Calculated properties

compound, symmetry, system, theory, remark, result, experiment
LaScO3, P3m1, at 3 GPa, DFT (PBE), -, theoretical direct band gap 3.774 eV, LaScO3 (Pnma) at ambient pressure: band gap = 6.0 eV (onset of optical conductivity)
WMo3S8, Pmm2, +3.6% shear strain between [100] and [010], PET-OMat-S+D3(BJ) (machine-learned potential), -, E_strain 0.869 meV atom⁻¹; shear stress τ 0.406 GPa, -
zinc-blende SnS, -, -, DFT-LDA, doubtful: it includes the strain energy of another functional's geometry, relative total energy (Pnma phase taken as zero) 405.9 meV atom⁻¹, -
Al8Te4Se3S, P3m1, -3.6% biaxial strain in the (0001) plane, PBE+D3(BJ), -, direction-averaged hole mass mh (harmonic mean) 0.311 mₑ; E_strain 23.94 meV atom⁻¹; mean in-plane stress (negative in compression) -4.090 GPa, -
ordered Ba0.5Sr0.5HfO3, Cmmm, -, MACE-MPA-0 (machine-learned potential), without LO-TO splitting, highest Γ-point phonon frequency 760 cm-1, -
Ni3MgO4, Pm-3n, -, DFT (PBE), -, N(E) within ~0.4 eV of EF 0.334 states/eV per atom; isotropic shear modulus μ (Hill approximation) 72.32 GPa; isotropic Young's modulus in the Voigt–Reuss–Hill (VRH) scheme 192.9 GPa; C11 358.1 GPa; C12 111.5 GPa; C44 49.83 GPa, -
Ca2VNi3O8, P2/c, -, PBE+U, -, maximum spin magnetic moment on a single atom 1.740 μB, -
ScPb2TaO6, Pmm2, +1% biaxial (001) strain at constant perpendicular cell length, DFT (PBEsol), without LO-TO splitting, highest Γ-point phonon frequency 720 cm-1, "unstrained ScPb2TaO6 (Fm-3m): highest zone-centre phonon = 823 cm⁻¹ (single crystal, Raman scattering)"
33R-SiC, R3m, "+1% [1-100] uniaxial strain, lateral dimensions fixed", Tersoff (force field), -, E_strain 1.556 meV atom⁻¹; uniaxial tensile stress (negative in compression) 4.780 GPa, -
ordered ZnSiSe1.5Te1.5, Cm, -, PET-OMat-S (machine-learned potential), doubtful: it includes the strain energy of another functional's geometry, formation energy -0.15 eV/atom, -
PdPt, Imm2, -, DFT (PBEsol), -, volume 14.7 Å³ per atom, -
SrZn2Sb2, P-3m1, -, DFT (PBEsol), -, theoretical bandgap 0.00 eV, "band gap = 0.27 eV (polycrystal, thermal gap from the Seebeck maximum)"
Te3MoO12, R-3, -0.5% biaxial strain parallel to (0001), HSE06@PBE, -, theoretical bandgap 3.28 eV, -
ordered Ga0.5Al0.5As, P3m1, -, PW91, -, theoretical bandgap 0.57 eV, -
TaCrP8, C2, +2% biaxial (001) strain at constant perpendicular cell length, PET-OMat-S (machine-learned potential), -, E_strain 12.91 meV atom⁻¹; mean in-plane stress (negative in compression) 5.992 GPa, -
GeSi2, Cm, -, PET-MAD-S 1.6 (machine-learned potential), -, isotropic shear modulus μ (Hill approximation) 50.65 GPa; isotropic Young's modulus in the Voigt–Reuss–Hill (VRH) scheme 125.9 GPa, -
ordered SnS0.25Se0.25Te0.5, P2/m, +3% biaxial (001) strain at constant perpendicular cell length, DFT (PBE), -, E_strain 14.40 meV atom⁻¹; mean in-plane stress (negative in compression) 2.632 GPa, -
ordered Sn0.5Si0.125Ge0.375, Cm, -3% biaxial strain parallel to (001), PET-OMAD-S (machine-learned potential), -, E_strain 14.15 meV atom⁻¹; mean in-plane stress (negative in compression) -2.766 GPa, -
Pb3Si5Ge8, Pmm2, on the lattice of Sn3Si5Ge8, r2SCAN meta-GGA, -, theoretical bandgap 0.00 eV, -
Mg2PbP2, P-4m2, -, SCAN, doubtful: it includes the strain energy of another functional's geometry, formation energy -0.30 eV/atom, -
Cr5AgGa3, P63/mcm, -, DFT (PBE), -, unit-cell edge length a 7.554 Å; unit-cell parameter c 5.200 Å, -
Ni3Si, Pm-3m, +2% biaxial (001) strain at constant perpendicular cell length, GFN1-xTB (tight binding), -, E_strain 5.715 meV atom⁻¹; mean in-plane stress (negative in compression) 2.453 GPa, -
Ba3ZrTi2O9, Pmm2, 3 GPa, DFT (PBEsol), -, theoretical direct band gap 2.504 eV, -
BiSbSe3, -, sheet, DFT (PBE), -, EA 5.02 eV, -